First-principles data

At the AM05 level, Ni2RhLu3 in No. 123 (constrained to the Sc3RhNi2 lattice) shows a calculated bandgap energy of 0.00 eV.
At the r2SCAN+SOC level, In5N2As3 in No. 160 (at p = 3 GPa) shows a calculated bandgap energy of 0.00 eV.
According to rSCAN, CdMg3Te3S in No. 160 has a calculated bandgap energy of 2.11 eV.
According to mBJ, Cs4Pt2S2TeSe in Cm has a calculated bandgap energy of 1.58 eV.
According to PBEsol+DMFT, NiZrSi in No. 139 has a calculated bandgap energy of 0.00 eV.
According to WC, wurtzite zinc telluride (+3% biaxial strain parallel to (11-20)) has a calculated bandgap energy of 0.86 eV. Experiment gives ZnTe (P63mc) a band gap of 2.3 eV (nanostructure, micro-photoluminescence of single nanowires at room temperature).
At the DD-r2SCANH level, GaCsBr3 in No. 12 shows a calculated bandgap energy of 5.66 eV.
According to PBEsol0, Al3NPAs in No. 44 ((001) plane strained biaxially by -3%, remaining dimensions unchanged) has a calculated bandgap energy of 1.54 eV.
According to r2SCAN+SOC, CoLaSi in No. 129 (constrained to the YCoSi lattice) has a calculated bandgap energy of 0.00 eV.
According to mBEEF, WCaS4 in No. 88 has a calculated bandgap energy of 1.33 eV.
At the revPBE0 level, KPS2 in No. 164 shows a calculated bandgap energy of 1.64 eV.
According to HSE06, Lu2B in No. 225 has a calculated bandgap energy of 0.00 eV.
According to HSE06, Al2S2Se in No. 109 has a calculated bandgap energy of 3.86 eV.
According to r2SCAN+D4, Cs2SeI4 in No. 139 ((001) plane strained biaxially by +3%, remaining dimensions unchanged) has a calculated bandgap energy of 1.82 eV.
According to HSE06+D3(BJ), As2Te5 in No. 12 has a calculated bandgap energy of 0.00 eV.
According to PBEsol, W2CaBaS8 in No. 82 has a calculated bandgap energy of 1.10 eV.
At the r2SCAN+D3(BJ) level, 1T-hafnium disulfide shows a calculated bandgap energy of 1.35 eV. In experiments on HfS2 (P-3m1), the band gap is 1.9 eV.
According to HSE06, Ca3Al in P4/mmm (on the lattice of Ca3Mg) has a calculated bandgap energy of 0.00 eV.
According to LDA, RhHf2 in No. 164 has a calculated bandgap energy of 0.00 eV. Measurements on RhHf2 (Ti2Ni type, Fd-3m) find a band gap of 0 eV (a metal, no gap).
According to optB86b-vdW, AuLaSe2 in No. 12 ((001) plane strained biaxially by -3%, remaining dimensions unchanged) has a calculated bandgap energy of 0.87 eV.
According to vdW-DF3-opt2, In3GaAlN5 in R3m has a calculated bandgap energy of 0.21 eV.
According to DD-r2SCANH, AlInSc2N4 in No. 10 has a calculated bandgap energy of 2.74 eV.
At the EV93 level, AlB2-type MnB2 in P6/mmm (+1.5% uniaxial strain along [1-100], other dimensions held) shows a calculated bandgap energy of 0.00 eV. In experiments on unstrained MnB2 (P6/mmm), the band gap is 0 eV (a metal, no gap).
According to DSH, Li2SnO3 in Cmmm (+1.2% uniaxial strain along [100]) has a calculated bandgap energy of 5.82 eV.